1. rock-salt CdTe: WC density of electronic states g(E) within roughly 0.2 eV on either side of the Fermi level 0.493 states/eV per atom, average Fermi velocity 5.625 10⁵ m/s
2. Sc2O3 (R-3c): MACE-MPA-0+D3(BJ) (machine-learned potential) average volume per atom 11.7 Å3/atom [lab value: Sc2O3 (Ia-3): volume = 11.89 Å³/atom (296 K, diffraction)]
3. Ba3Bi2As4 (C2/c), on the lattice of Ba3Bi2P4: LC-ωPBE (remark: doubtful: the k-points may have missed a band edge, or a crossing of bands) theoretical bandgap 4.58 eV
4. ZrSn2S2Se4 (Cm, No. 8), at 1 GPa: HSE06+D3 theoretical bandgap 0.96 eV
5. Na2LiRhH6 (P-3m1, No. 164): PBEsol+DMFT largest lasting magnetic moment of any d shell in the paramagnetic regime 0.028 μ_B, max. instantaneous d moment 1.023 μ_B
6. SrPdFeAs2 (F222, No. 22): r²SCAN density of electronic states g(E) within roughly 0.4 eV on either side of the Fermi level 0.502 states/eV per atom, largest atomic spin magnetic moment 2.904 μ_B
7. RuPd5 (C2/m, No. 12): r²SCAN density of electronic states g(E) within roughly 0.2 eV on either side of the Fermi level 1.541 states/eV per atom
8. TaPtTe5 (Cmcm), -1.5% biaxial strain in the (010) plane: rev-vdW-DF2 density of electronic states g(E) within roughly 0.4 eV on either side of the Fermi level 0.297 states/eV per atom, strain energy per atom 5.959 meV/atom, half-trace of the in-plane stress tensor (compression negative) -2.302 GPa